{"formula": "SnGe3", "sg": "P-6m2", "case": "+2% biaxial strain in the (0001) plane, other dimensions held", "xc": "DFT-r2SCAN", "calculated band gap [eV]": 0.00}
{"formula": "monoclinic HfO2", "sg": "P21/c", "case": "+1.5% biaxial strain parallel to (001)", "xc": "HSE06@PBE", "calculated band gap [eV]": 5.83, "measured": "unstrained HfO2 (monoclinic, P21/c): band gap = 5.7 eV"}
{"formula": "hexagonal AuYO2", "sg": "P63/mmc", "xc": "GW (G0W0 from PBE)", "calculated band gap [eV]": 3.83}
{"formula": "half-Heusler NiDySb", "xc": "HSE03", "calculated band gap [eV]": 0.00, "measured": "band gap = 0.13 eV (quoted experiment)"}
{"formula": "MoSTe", "sg": "R3m", "case": "+3% biaxial strain in the (0001) plane, other dimensions held", "xc": "GW (G0W0 from PBE)", "calculated band gap [eV]": 0.56}
{"formula": "trigonal Mg3S2Te", "sg": "P3m1", "xc": "DFT-PBE", "calculated band gap [eV]": 1.31}
{"formula": "rutile SnO2", "sg": "P42/mnm", "case": "+1% biaxial strain in the (001) plane", "xc": "WC", "calculated band gap [eV]": 0.47, "measured": "unstrained SnO2 (P42/mnm): band gap = 3.5 eV (approximate)"}
{"formula": "trigonal Sc2CS", "sg": "P3m1", "case": "-2.25% biaxial strain parallel to (0001)", "xc": "GW (G0W0 from PBE)", "calculated band gap [eV]": 1.88}